DFT results

According to HSE06, Sr3B2S6(001) surface in C2/c, monoclinic (S termination above Sr, from the bulk band edges) has an IP of 5.34 eV. At the r2SCAN level, ScNiON(110) surface in P4/mmm, tetragonal (ScNiON termination above ScNiON, from the bulk band edges) shows an IP of 3.76 eV. At the HSE06 level, Cd3MgO4(110) surface in P-43m, cubic (MgCdO2 termination above O, from the bulk band edges) shows an IP of 6.56 eV. According to HSE06, 2H ε-GaSe(0001) surface (Se termination above Ga, from the bulk band edges) has an IP of 5.49 eV. When GaSe (P-6m2) is measured, the ionisation energy is 5.4 eV (ultraviolet photoemission in ultrahigh vacuum). At the r2SCAN level, the (112) surface of scheelite LuNbO4 in I41/a (ending in O over 2 O, from the bulk band edges) shows an IP of 7.82 eV. According to r2SCAN+rVV10, cotunnite-type EuCl2(100) surface (Cl termination above Cl and 2 Eu, from the bulk band edges) has an IP of 3.90 eV. According to HSE06, AlMgAgF6(10-10) surface in P-31c, trigonal (a half layer of Ag termination above 2 F, from the bulk band edges) has an IP of 7.03 eV. According to HSE06, MgGe2O5(110) surface in P-1, triclinic (O termination above O, O and O, from the bulk band edges) has an IP of 8.85 eV.